Simulation summary

Formula & Symmetry & Case & measured & Method & Remark & Result \\
\hline
Tl2VF6 & Fm-3m & +0.8% uniaxial strain along [111] & - & MACE-MPA-0 (machine-learned potential) & - & volume 19.2 Å³ per atom \\
Ga$_{3}$AlP$_{2}$Sb$_{2}$ & R3m & - & - & LDA & - & volume 23.8 Å³ per atom \\
Li$_{2}$BiSbTe$_{4}$ & P2/m & - & - & HISS+SOC & - & computed smallest direct gap 0.711 eV \\
SiO$_{2}$ & C2 & -2.4% biaxial strain in the (010) plane & unstrained SiO2 (P42/mnm): highest zone-centre phonon = 966.2 cm⁻¹ (Raman) & LDA & without LO-TO splitting & highest zone-center phonon 1183 cm⁻¹ \\
AsNS$_{2}$F$_{6}$ & C2/m & at 1.5 GPa & AsNS2F6 (C2/m): a = 9.554, b = 6.597, c = 5.302 Å (single crystal, 293 K, single-crystal X-ray diffraction, on the paper's own axes); AsNS2F6 (monoclinic, C2/m) at ambient pressure: density = 2.66 g/cm³ (single crystal, 293 K, X-ray density, X-ray diffraction) & r2SCAN+D3(BJ) & - & lattice constant a 9.235 Å; lattice constant b 6.093 Å; density 3.078 g/cm³; mean distance to the nearest neighbour 1.663 Å; shortest distance from As to its first shell of neighbours 1.735 Å; longest distance from As to its first shell of neighbours 1.740 Å \\
Sr2AlTaO6 & I4/m & on the lattice of Sr2AlBiO6 & - & HSE06 & doubtful; without LO-TO splitting & highest zone-center phonon 823 cm⁻¹ \\
InGaY$_{2}$N$_{4}$ & R3m & +3.6% uniaxial strain along [11-20] & - & DD-r2SCANH & - & computed smallest direct gap 1.818 eV \\
Zr$_{2}$SiSb$_{3}$ & P$\bar{4}$m2 & - & - & HSE06 & - & density of states within about 0.2 eV of the Fermi level 0.254 states/eV per atom \\